Task: estimate the a test of r2SCAN+U+rVV10's magnetic order (no splitting calculated) result for LiVI$_{3}$ [R3c].
Answer: average altermagnetic splitting ⟨ΔE⟩ from HSE06 0.000 eV

Q: What does PBEsol+DMFT at 600 K, paramagnetic give for YTi6Cl16 [Pnnm]?
A: The m*/m$_{band}$ (DMFT) is 1.9, the DMFT Sommerfeld coefficient C$_{el}$/T per formula unit is 108.6 mJ/(mol K²), the max. local √⟨m_z²⟩ (DMFT) is 1.58 Bohr magnetons and the PM-state E$_{gap}$ (DMFT) is 0.0 eV.

Task: estimate the DFT-HSE06 result for Ba$_{2}$ThHfO$_{6}$ [C2/m].
Answer: formation energy from the elements -3.43 eV atom⁻¹

Q: What does DFT-r2SCAN give for Ac4Cu3IrO12 [C2/m]?
A: The computed E$_{gap}$ is 0.00 eV.

Q: What does DFT-r2SCAN give for monoclinic Ba$_{2}$BiSbO$_{6}$?
A: The net magnetic moment μ is 0.00 μB per atom.

Q: What does DFT-HSE06 give for KNaCaPb [F$\bar{4}$3m]?
A: The computed E$_{g}$^dir is 0.49 eV.

Task: estimate the DFT-r2SCAN result for BaPtSi$_{3}$ [I4mm].
Answer: ρ 7.01 g/cm3, formation energy ΔE$_{cp}$ relative to the most competing phases 6 meV/atom and electronic density of states at the Fermi level N(E$_{F}$) 0.32 per eV per atom

Q: What does r2SCAN, on the structure from r2SCAN, of the electrons alone, at long wavelengths give for Zn$_{2}$SeS [P6$_{3}$mc]?
A: The n$_{r2SCAN}$ is 2.424 and the r2SCAN birefringence is 0.007.

Task: estimate the DFT-PBE result for La$_{2}$CuNiO$_{4}$ [I4/mmm].
Answer: ρ 7.17 g/cm3, formation energy ΔE$_{cp}$ relative to the most competing phases 236 meV/atom, E$_{coh}$ per atom 5.76 eV atom⁻¹ and electronic density of states at the Fermi level N(E$_{F}$) 0.21 per eV per atom

Q: What does AFQMC on cohesion (against r2SCAN) give for CsAgF4 [C2/m]?
A: The change in cohesive energy on going from DFT to auxiliary-field QMC is -0.17 eV atom⁻¹.

Q: What does DFT-r2SCAN give for LiCo$_{3}$N [Pm$\bar{3}$m]?
A: The net magnetic moment μ is 1.01 μB per atom.

Task: estimate the r2SCAN+rVV10 result for MnPO4 [C2221].
Answer: maximum on-site magnetic moment 3.16 Bohr magnetons, magnetic polarization J 0.00 T and energy advantage of parallel spin alignment over the best alternative arrangement -2 meV per magnetic atom

Q: What does r2SCAN+U give for Mg5CoO6 [C2/m]?
A: The mean atomic volume is 9.4 Å³ per atom.

When TiF2 (Fm-3m) is measured, the volume is 11.42 Å³/atom (diffraction).
Q: What does r2SCAN+U give for TiF2 [P42/mnm]?
A: The mean atomic volume is 13.4 Å³ per atom.

Task: estimate the DFT-r2SCAN result for Y$_{4}$Rh$_{7}$Ge$_{6}$ [C2/m].
Answer: ρ 8.28 g/cm3, formation energy ΔE$_{cp}$ relative to the most competing phases 56 meV/atom, E$_{coh}$ per atom 5.52 eV atom⁻¹ and electronic density of states at the Fermi level N(E$_{F}$) 0.38 per eV per atom

Q: What does DFT-r2SCAN give for Mg$_{2}$AlNbO$_{6}$ [R32]?
A: The ρ is 4.31 g/cm3, the formation energy ΔE$_{cp}$ relative to the most competing phases is 78 meV/atom and the E$_{coh}$ per atom is 6.06 eV atom⁻¹.

Task: estimate the r2SCAN with spin-orbit coupling in second variation result for Tl$_{2}$AuCrF$_{6}$ [Fm$\bar{3}$m].
Answer: orbital moment m$_{L}$ of the most magnetic atom calculated with r²SCAN -0.036 Bohr magnetons

Measurements on RbClO4 (Pnma) find a density of 3.014 g/cm³ (orthorhombic, single crystal).
Q: What does r2SCAN+rVV10 give for RbClO4 [Pnma]?
A: The ρ is 3.22 g/cm3, the formation energy ΔE$_{cp}$ relative to the most competing phases is 0 meV/atom and the E$_{coh}$ per atom is 3.06 eV atom⁻¹.

Task: estimate the DFT-HSE06 result for KAlSiO$_{4}$ [P31c].
Answer: computed E$_{gap}$ 6.30 eV

Task: estimate the DFT-PBE result for NaCl-type YTe.
Answer: formation energy from the elements -1.32 eV atom⁻¹

Task: estimate the DFT-r2SCAN result for TlScO$_{2}$ [Pmmn].
Answer: formation energy from the elements -2.62 eV atom⁻¹

Q: What does G0W0 with spin-orbit coupling give for Ba3(PO4)2 [R-3m]?
A: The computed E$_{gap}$ is 8.32 eV.

Task: estimate the r2SCAN+U result for Fe$_{3}$TiO$_{6}$ [P1].
Answer: mean atomic volume 10.6 Å³ per atom

Q: What does DD-r2SCANH with spin-orbit coupling give for K$_{4}$Te$_{2}$(CO$_{3}$) [P$\bar{3}$m1]?
A: The difference between the lowest direct and fundamental band gaps (E$_{dir}$ − E$_{g}$) in DD-r2SCANH is 0.00 eV.

Q: What does r2SCAN+rVV10 give for CsRbCr2Br6 [Pc]?
A: The mean atomic volume is 31.0 Å³ per atom.

Q: What does the RPA on formation and cohesion (on PBEsol's orbitals) give for SrPtSi$_{3}$ [I4mm]?
A: The E$_{f}$ (RPA) is -0.63 eV atom⁻¹.

Task: estimate the DFT-r2SCAN result for B$_{2}$CS [I$\bar{4}$2d].
Answer: formation energy from the elements -0.23 eV atom⁻¹

Q: What does DFT-PBE give for BaZnSiO4 [P63]?
A: The ρ is 4.53 g/cm3, the formation energy ΔE$_{cp}$ relative to the most competing phases is 18 meV/atom and the E$_{coh}$ per atom is 5.40 eV atom⁻¹.

Q: What does DFT-r2SCAN give for Hf$_{2}$MoBe$_{3}$ [P6$_{3}$/mmc]?
A: The mean atomic volume is 14.1 Å³ per atom.

Task: estimate the DFT-r2SCAN result for GdLuO$_{2}$Se [Cmce].
Answer: maximum on-site magnetic moment 6.84 Bohr magnetons, magnetic polarization J 0.00 T and energy advantage of parallel spin alignment over the best alternative arrangement -3 meV per magnetic atom

Task: estimate the DFT-r2SCAN result for IrPt$_{2}$B$_{2}$ [P6$_{3}$/mmc].
Answer: ρ 16.67 g/cm3, formation energy ΔE$_{cp}$ relative to the most competing phases 59 meV/atom, E$_{coh}$ per atom 6.39 eV atom⁻¹ and electronic density of states at the Fermi level N(E$_{F}$) 0.38 per eV per atom

Q: What does r2SCAN+U give for Na$_{2}$CuFe$_{2}$O$_{6}$ [C2]?
A: The ρ is 4.29 g/cm3 and the formation energy ΔE$_{cp}$ relative to the most competing phases is 66 meV/atom.